{"compound": "demicheleite-(Br) (bismuth sulfide bromide)", "space_group": "Pnma, No. 62", "system": "+1.2% biaxial strain parallel to (010)", "experimental value": "unstrained BiSBr (Pnma): band gap 1.95 eV (experimental value quoted from Springer Materials)", "method": "HSE06@PBE", "theoretical Eg [eV]": 2.69}
{"compound": "AlGaS2Te", "space_group": "Pmm2", "method": "DFT (PBEsol)", "orientationally averaged effective hole mass (harmonic average) [m_0]": 1.688}
{"compound": "AlGaFe", "space_group": "P4_2/mmc, No. 131", "method": "SevenNet-l3i5 (machine-learned potential)", "remark": "not the ground state", "bulk modulus [GPa]": 119}
{"compound": "PtFeHf2Sb2", "space_group": "I-42d, No. 122", "method": "DFT (PBEsol)", "remark": "doubtful", "conduction-band effective mass [m_0]": 1.83}
{"compound": "CrMnRh4Al2", "space_group": "P4/mmm", "method": "r2SCAN meta-GGA", "bulk modulus [GPa]": 204}
{"compound": "Fe4MnV", "space_group": "F-43m, No. 216", "method": "DFT (PBEsol)", "remark": "doubtful", "heat of formation [eV/atom]": 0.01}
{"compound": "SnCdSeTe", "space_group": "Amm2, No. 38", "method": "HSE06 hybrid DFT", "near-Fermi-level density of states (DOS, window half-width ≈ 0.2 eV) [states/eV per atom]": 0.256, "mean Fermi speed [10⁵ m/s]": 7.972}
{"compound": "InZr6Hf", "space_group": "Amm2, No. 38", "method": "HSE06 hybrid DFT", "remark": "doubtful: it includes the strain energy of another functional's geometry", "heat of formation [eV/atom]": -0.08}
{"compound": "TiSiC2", "space_group": "P6_3mc, No. 186", "method": "r2SCAN meta-GGA", "conduction-band effective mass [m_0]": 0.69}
{"compound": "IrCu3", "space_group": "C2/m", "method": "SevenNet-0 (machine-learned potential)", "remark": "without LO-TO splitting", "maximum zone-center phonon frequency (no LO-TO splitting) [1/cm]": 237}
{"compound": "TaAsSe", "space_group": "Immm, No. 71", "system": "at the lattice parameters of TaAsTe", "method": "HSE06 hybrid DFT", "near-Fermi-level density of states (DOS, window half-width ≈ 0.2 eV) [states/eV per atom]": 0.311}
{"compound": "RuIrCu3Al5", "space_group": "Cm", "method": "r2SCAN meta-GGA", "cell volume per atom [Å³/atom]": 14.1}
{"compound": "Ga3In3PSb5", "space_group": "Pmm2, No. 25", "system": "-3.6% biaxial strain parallel to (001)", "method": "r2SCAN meta-GGA", "near-Fermi-level density of states (DOS, window half-width ≈ 0.4 eV) [states/eV per atom]": 0.325, "E_strain [meV atom⁻¹]": -2.971, "average in-plane normal stress (+ tensile, − compressive) [GPa]": -1.944}
{"compound": "IrCoW2", "space_group": "Pmma, No. 51", "system": "-0.75% biaxial strain parallel to (010)", "method": "r2SCAN meta-GGA", "cell volume per atom [Å³/atom]": 13.9}
{"compound": "ZnCoZr2", "space_group": "P4/mmm, No. 123", "system": "at the lattice parameters of Ti2CoZn", "method": "HSE06 hybrid DFT", "near-Fermi-level density of states (DOS, window half-width ≈ 0.2 eV) [states/eV per atom]": 0.518, "mean Fermi speed [10⁵ m/s]": 3.988}
{"compound": "PdZr3Hf3Sb2", "space_group": "P-62m, No. 189", "method": "HSE06 hybrid DFT", "near-Fermi-level density of states (DOS, window half-width ≈ 0.2 eV) [states/eV per atom]": 0.409}
{"compound": "Sn2Ag3Pd4", "space_group": "C2/m, No. 12", "method": "HSE06 hybrid DFT", "cell volume per atom [Å³/atom]": 16.9}
{"compound": "pseudocubic cadmium indium selenide", "system": "at the lattice parameters of MgIn2Se4", "experimental value": "unstrained CdIn2Se4 (α, P-42m): smallest direct gap 1.73 eV (absorption edge)", "method": "B3LYP", "theoretical lowest direct bandgap [eV]": 1.956}
{"compound": "Sn2BiScSe2S3", "space_group": "Cm", "system": "+3.6% biaxial strain in the (001) plane", "method": "DFT (PBEsol)", "orientationally averaged effective hole mass (harmonic average) [m_0]": 0.274, "E_strain [meV atom⁻¹]": 20.52, "average in-plane normal stress (+ tensile, − compressive) [GPa]": 3.377}
{"compound": "ScCuRbF6", "space_group": "P312, No. 149", "method": "rev-vdW-DF2", "degree of spin polarisation around EF [%]": -100, "largest on-site spin moment [Bohr magnetons]": 0.741}
{"compound": "RuS2", "space_group": "Pnnm", "experimental value": "RuS2 (Pa-3): band gap 1.3 eV (indirect)", "method": "TPSS", "theoretical Eg [eV]": 0.87}
{"compound": "SnIn2ZnN4", "space_group": "Pm, No. 6", "system": "at the lattice parameters of ZnGa2SnN4", "method": "PET-MAD-S 1.6 (machine-learned potential)", "Hill-averaged shear modulus GH [GPa]": 44.09, "VRH Young's modulus [GPa]": 125.5, "Hill-averaged Poisson ratio": 0.423, "longitudinal wave speed cL in a polycrystal [km/s]": 6.502, "shear sound speed (polycrystalline) [km/s]": 2.371, "Debye temperature derived from elastic moduli [K]": 346.0}
{"compound": "ReCsCl6", "space_group": "R-3m, No. 166", "system": "3 GPa", "method": "r2SCAN meta-GGA", "remark": "doubtful: the average over energy may be far from the value at the Fermi level itself, and can even change the other way", "near-Fermi-level density of states (DOS, window half-width ≈ 0.2 eV) [states/eV per atom]": 0.468}
{"compound": "Al2Cu3Co", "space_group": "P4mm, No. 99", "method": "DFT (PBEsol)", "near-Fermi-level density of states (DOS, window half-width ≈ 0.2 eV) [states/eV per atom]": 0.413}